formula  symmetry  case  theory  remark  calculated E_gap [eV]  lab value
Ga3In3SSe5  Cm  sheet, 1 layer  HSE06+D3  -  2.42  -
Pd2SnY  Fm-3m  (110)-oriented surface, 4.7 Å film  HISS  -  0.00  bulk Pd2SnY (D0_3 (BiF3 type), Fm-3m): band gap 0 eV (a metal, no gap)
C4CrCuSc4  Cm  -  SG4  -  0.00  -
Co3NiPt4  I4/mmm  (100)-oriented surface, 3.8 Å film  PBEsol  -  0.00  -
NaOsO3  Pnma  -  TASK  -  0.00  band gap 0.1 eV (extrapolated to 0 K, by optical conductivity)
Cd3Mg4S8Zn  P1  -  SG4  -  2.11  -
AuMg2Pt  R-3m  -  PBEsol  -  0.00  -
ZrGeO4  I41/a  (101) surface, 13.3 Å film  LDA  -  3.31  -
Ta8Cd2C4AsP  Imm2  -  r2SCAN  -  0.00  -
AlOCl  Pca21  sheet, 1 layer  HSE06+D3  -  5.90  -
Ir2MgSn2  P-3m1  (0001)-oriented surface, 10.8 Å film  PBEsol  -  0.00  -
MgY3Ir2RhZn2  Amm2  (010) surface, 6.2 Å film  PBEsol  -  0.00  -
Na3O4Sb  P4122  -  HISS  -  5.14  -
Cd2HgSSe2  P3m1  (11-20)-oriented surface, 4.3 Å film  HISS  -  2.83  -
MoTaW2  -  (010) film, about 11 Å thick (on the ordered crystal's own axes), with Ti for the outermost Mo  MS-PBEl  -  0.00  -
GaAlGe  -  (110) film, about 11 Å thick (on the ordered crystal's own axes), with Mg for the outermost Al  WC  -  0.00  -
SnGeSe4  C2/c  sheet, 1 layer  r²SCAN+D3(BJ)  -  0.63  -
Al3Mn4  -  (001) film, about 10 Å thick ({100} on the underlying cubic axes), with Cd for the outermost Al  PBEsol+DMFT  -  0.00  -
Mn2Pd3  I4/mmm  (001)-oriented surface, 15.5 Å film  HSE06  not the ground state  0.00  -
Se8TaW3  Pmm2  -  rev-vdW-DF2  -  0.00  -
LaAuSTe  R-3m  sheet, 2 layers  LDA (VWN)  -  0.00  -
AlAs3Ga2In3Sb3  P31m  -  PBE0  -  1.19  -
Ag2F6GaPd  P-1  -  PBEsol+DMFT  -  1.61  -
N2S2Sr5  C2/m  (010)-oriented surface, 9.7 Å film  HISS  -  1.78  -